DFT results

Q: What does DFT (r2SCAN) give for Hf2N2Se (space group P-3m1)?
A: The average volume per atom is 15.0 Å³/atom.

Q: What does TASK give for cuprous chromite (space group Cmcm)?
A: The net spin moment is 0.00 Bohr magnetons per atom.

Task: estimate the MACE-MPA-0 (machine-learned potential) result for Sn3MnO (space group Pm-3m).
Answer: VRH shear modulus G 24.33 GPa, VRH-averaged elastic modulus E 66.17 GPa, elastic constant C11 126.7 GPa, elastic constant C12 54.68 GPa, elastic constant C44 18.62 GPa and Poisson's ratio νH in the Hill approximation 0.360

Q: What does revTPSS give for SrPdH6 (space group R-3m)?
A: The formation energy is -0.18 eV atom⁻¹.

Task: estimate the HSE12 result for Ba2PtO4 (space group Pbam).
Answer: theoretical direct band gap 2.980 eV

Task: estimate the DFT (PBEsol) result for barium hexafluorogermanate (space group R-3).
Answer: mean high-frequency relative permittivity 2.149, orientationally averaged refractive index in the long-wavelength limit 1.466 and ne − no 0.007

Experimentally, LiBGeO4 (I-4) has a volume of 9.99 Å³/atom (diffraction).
Q: What does DFT (r2SCAN) give for LiBGeO4 (space group I-4)?
A: The average volume per atom is 10.0 Å³/atom.

Q: What does DFT (r2SCAN) give for KNiF2Cl2 (space group P4/mmm) (on the lattice of KTiF2Cl2)?
A: The DOS within ~0.2 eV of EF is 0.238 states/eV per atom.

Task: estimate the DFT (PBEsol) result for AuZnIn (space group F-43m).
Answer: elastic constant C44 16.94 GPa, unscreened plasma energy averaged over polarisation directions 8.480 eV, orientation-averaged ρλ product 9.003 10⁻¹⁶ Ω m², Poisson's ratio νH in the Hill approximation 0.425, vL (polycrystal) 3.222 km s⁻¹ and transverse wave speed cT in a polycrystalline solid 1.163 km s⁻¹

Measurements on unstrained AgAlO2 (3-layer polytype, R-3m) find a band gap of 3.2 eV (powder, diffuse reflectance).
Q: What does DFT (r2SCAN) give for delafossite silver aluminate (space group R-3m) (+1.5% biaxial strain in the (10-10) plane)?
A: The theoretical band gap Eg is 1.69 eV.

Q: What does LC-ωPBE give for Ag2CdGeS3Se (space group Cm)?
A: The average volume per atom is 23.2 Å³/atom.

Q: What does DFT (PBEsol) give for Ti8Fe2ZnCd (space group I4/mmm) (+1.5% uniaxial strain along [001])?
A: The DOS within ~0.4 eV of EF is 0.818 states/eV per atom, the strain energy is 1.129 meV atom⁻¹ and the uniaxial stress (tension positive) is 1.463 GPa.

Q: What does DFT (PBEsol) give for In2Al2P3As (space group R3m) (+3% biaxial strain in the (0001) plane) (remark: without LO-TO splitting)?
A: The highest phonon wavenumber at q = 0 (without LO–TO splitting) is 424 cm-1.

Measurements on YVO4 (I41/amd) find a thermal conductivity of 8.9 W/(m K) (in the basal plane, 295 K, quasi-one-dimensional flash method) and a thermal conductivity of 12.1 W/(m K) (along c, 295 K, quasi-one-dimensional flash method).
Q: What does PET-MAD-S 1.6 (machine-learned potential) give for scheelite-type yttrium orthovanadate (space group I41/a)?
A: The directionally averaged lattice thermal conductivity κL at 300 K is 7.603 W/(m K), the κL (⊥ c, 300 K) is 8.357 W/(m K), the c-axis component of the lattice thermal conductivity tensor at 300 K is 6.093 W/(m K) and the orientation-averaged phonon thermal conductivity at 300 K for isotopically pure material is 7.607 W/(m K).

Task: estimate the DFT (PBEsol) result for KNa2Au3SbP (space group R3m) (+0.8% biaxial strain in the (0001) plane) (remark: without LO-TO splitting).
Answer: highest phonon wavenumber at q = 0 (without LO–TO splitting) 330 cm-1

Q: What does rev-vdW-DF2 give for Sc2SnTe (space group C2/m)?
A: The theoretical band gap Eg is 0.00 eV.